Simulation summary

compound & symmetry & case & functional & remark & calculated minimum direct band gap [eV] & experiment \\
\hline
HfP$_2$S$_6$ & No. 43 & (001) in-plane biaxial strain of +1%, no out-of-plane cell relaxation & HSE06@PBE & - & 3.470 & - \\
Pb3SeO6 & Cmcm & - & r²SCAN & - & 2.438 & - \\
WMoTe4 & Pmmn & - & HSE06@PBE & - & 1.285 & - \\
In2PAs & P-4m2 & - & GW (G0W0 from PBE) & - & 0.584 & - \\
6H-ZnS & - & - & HSE06@PBE & - & 3.573 & band gap 3.84 eV (6H) \\
Sc$_2$AlN$_3$ & No. 164 & - & HSE & - & 3.082 & - \\
CdCl$_2$ & No. 166 & biaxial ε$_∥$ = +1%, (0001) plane & HSE06@PBE & - & 4.836 & unstrained CdCl2 (R-3m): band gap 6.4 eV (single crystal, near-normal-incidence reflectance) \\
cubic SrZrO3 & Pm-3m & - & GW (G0W0 from PBE) & - & 5.306 & - \\
WMo$_3$Te$_8$ & No. 44 & biaxial ε$_∥$ = +2%, (010) plane & GGA-PBE & - & 0.833 & - \\
KHF$_2$ & No. 140 & - & HSE06@PBE & - & 9.819 & - \\
YScAl$_2$N$_4$ & No. 25 & biaxial ε$_∥$ = -1%, (001) plane & HSE03 & - & 1.726 & - \\
α-GeTe & R3m & - & r²SCAN & - & 0.860 & - \\
wurtzite GaP & No. 186 & - & GW (G0W0 from PBEsol) & - & 1.984 & GaP (P63mc): band gap 2.19 eV (nanostructure, film, 10 K, photoluminescence excitation) \\
Sn5S8Se2 & P-3m1 & - & PBE0@PBE & - & 2.599 & - \\
W$_3$MoS$_4$Se$_4$ & No. 8 & biaxial ε$_∥$ = -1.6%, (100) plane & PBE0@PBE & - & 2.386 & - \\
Sc$_2$GaAlO$_6$ & No. 187 & biaxial ε$_∥$ = -3.6%, (0001) plane & HSE & - & 5.259 & - \\
NbF$_5$ & No. 87 & - & HSE & - & 6.490 & - \\
InAl$_3$N$_4$ & No. 8 & at the lattice parameters of GaAl$_3$N$_4$ & DFT-LDA & - & 2.964 & - \\
GeSc$_2$Se$_2$Te$_2$ & No. 119 & biaxial ε$_∥$ = -1%, (001) plane & GGA-PBEsol & doubtful: the gap is so narrow that the bands may be crossed or inverted & 0.309 & - \\
KBiHf$_2$Se$_6$ & No. 123 & - & LAK & doubtful: the gap is so narrow that the bands may be crossed or inverted & 0.373 & - \\
Na$_3$As & No. 225 & under uniaxial strain of -0.5% in the [110] direction & GGA-PBE & - & 0.257 & - \\
anatase TiO2 & I41/amd & - & GGA-PBEsol & - & 2.382 & smallest direct gap 3.5 eV (anatase) \\
Pb$_3$F$_5$I & No. 36 & pressurized to 4.5 GPa & PBE0@PBE & - & 5.136 & - \\
HfTi$_3$O$_8$ & No. 3 & +2% uniaxial deformation along [001], cell otherwise fixed & GFN1-xTB (tight binding) & - & 1.779 & - \\
InSc$_3$Al$_2$N$_6$ & No. 156 & - & SCAN & - & 2.044 & - \\
Mg$_3$ZnO$_4$ & No. 221 & biaxial ε$_∥$ = +1%, (001) plane & GW (G0W0 from PBE) & - & 5.006 & - \\
TaVSe$_5$ & No. 6 & biaxial ε$_∥$ = +2%, (001) plane & HSE03 & - & 0.837 & - \\
HfGeSi4N8 & Pm & +0.75% uniaxial strain along [010] & GFN1-xTB (tight binding) & - & 2.149 & - \\
CaF$_2$ & No. 225 & biaxial ε$_∥$ = +0.5%, (001) plane & GGA-PBEsol & - & 7.099 & unstrained CaF2 (Fm-3m): smallest direct gap 12.1 eV (far-UV reflectance) \\
CsBiF$_6$ & No. 148 & applied [1$\bar{1}$00]–[0001] shear of +3.6% & HSE06@PBE & - & 5.071 & - \\
As$_5$SbSe$_4$Te$_5$ & No. 8 & - & GGA-PBE & doubtful: the gap is so narrow that the bands may be crossed or inverted & 0.050 & - \\
rutile HfO$_2$ & No. 136 & biaxial ε$_∥$ = +2%, (001) plane & GW (G0W0 from PBE) & - & 5.585 & unstrained HfO2 (monoclinic, P21/c): smallest direct gap 5.61 eV (powder, 300 K, diffuse reflectance) \\